Crystal, Space group, Case, Theory, Remark, Result, measured
CdInSbS, R3m, -, DFT (PBEsol), -, formation energy -0.28 eV/atom, -
Cs2YScSe4, P-3m1, +3.6% biaxial strain in the (11-20) plane, DFT (PBEsol), -, "energy relative to the unstrained cell 18.39 meV/atom; mean in-plane stress, positive in tension 2.693 GPa", -
Cr2Ti2HfN5, "R3m, No. 160", biaxially strained by -3.6% in the (10-10) plane, DFT-LDA, -, net magnetic moment 0.39 μB/atom, -
Ru3Mo2Ti, "P-6m2, No. 187", -, DFT (PBEsol), -, volume 14.3 Å³/atom, -
Pb2CSn, "Ama2, No. 40", -, MACE-MPA-0 (machine-learned potential), -, formation energy 0.73 eV/atom, -
Ba4Ge3O10, "I4/mmm, No. 139", -, SevenNet-0 (machine-learned potential), -, bulk modulus 110 GPa, -
Sr2SOCl2, "C2, No. 5", -, RPA@r²SCAN, -, formation energy -2.40 eV/atom, -
AgTiB, "P-3m1, No. 164", -, MACE-MPA-0 (machine-learned potential), -, lowest optical phonon at the zone centre (negative if imaginary) 63.00 cm⁻¹, -
PdCu2Al3, P4/mmm, -, DFT (PBEsol), -, density of states within about 0.2 eV of the Fermi level 0.243 states/eV per atom, -
Ir2Sc4Mg, "R-3m, No. 166", -, optB86b-vdW, -, density of states within about 0.2 eV of the Fermi level 0.872 states/eV per atom, -
TiKRbCl6, "I-4, No. 82", constrained to the RbKZrCl6 lattice, PET-OMAD-S+D3(BJ) (machine-learned potential), -, bulk modulus 11 GPa, -
cinnabar cadmium telluride, "P3121, No. 152", -, DFT (PBEsol), -, volume 30.0 Å³/atom, CdTe (F-43m): volume 34.01 Å³/atom (diffraction)
MoHfSi, "Pnma, No. 62", -, PBEsol+DMFT, -, largest lasting moment of a d shell in the paramagnet 0.046 μB; largest instantaneous moment of a d shell 1.723 μB; mass enhancement of the quasiparticles 1.062, -
C7H10Se5, "P1, No. 1", -, BEEF-vdW, doubtful, hole mass (harmonic mean over directions) 3.255 m_e, -
C12H30I4N2, "C2/m, No. 12", at a pressure of 3 GPa, DFT (PBEsol), doubtful: the cell isn't fully relaxed, static dielectric constant 6.6, -
Ga3InAs3Sb, "P3m1, No. 156", constrained to the InGa3P3Sb lattice, HSE06 hybrid DFT, -, theoretical smallest direct gap 0.453 eV, -
AuPd4In, Cmmm, -, HSE06 hybrid DFT, doubtful: it relaxed to a cell whose proportions differ from the given one's by over 8%, theoretical band gap 0.00 eV, -
VTaNa2S4, "P-62m, No. 189", -, HSE06 hybrid DFT, doubtful: two programs disagree under PBEsol, median energy of the optical transitions 4.063 eV, -
AlZn2CuTe4, "Aem2, No. 39", -, HSE06 hybrid DFT, -, theoretical band gap 1.82 eV, -
CoGe2, P42/mnm, -, AM05, -, volume 16.2 Å³/atom, -
Au3PdRbC6N6, "P312, No. 149", constrained to the KPdAu3C6N6 lattice, DFT (PBEsol), -, theoretical band gap 0.00 eV, -
CdSe, Fm-3m, -0.75% uniaxial strain along [001], r2SCAN meta-GGA, -, "density of states within about 0.2 eV of the Fermi level 0.172 states/eV per atom; mean Fermi velocity 3.139 10⁵ m/s; energy relative to the unstrained cell 0.483 meV/atom; uniaxial stress, positive in tension -0.744 GPa", -
PtFe2Co3, "P3m1, No. 156", -, r2SCAN meta-GGA, -, volume 12.2 Å³/atom, -
SrCuTeF, P4/nmm, -, DFT (PBEsol), -, volume 20.0 Å³/atom, -